First-principles data

compound  symmetry  observed  method  average volume per atom [Å3/atom]
trigonal Co2InGe2  No. 164  -  HSE12s+SOC  15
tetragonal KCuC2  No. 131  volume 22.92 Å³/atom (diffraction)  r2SCAN+D4  22
rhombohedral Ga4AlP2As3  No. 160  -  DFT (LDA)  21
trigonal SrPbSO6  No. 149  -  PBEsol+D3(BJ)  13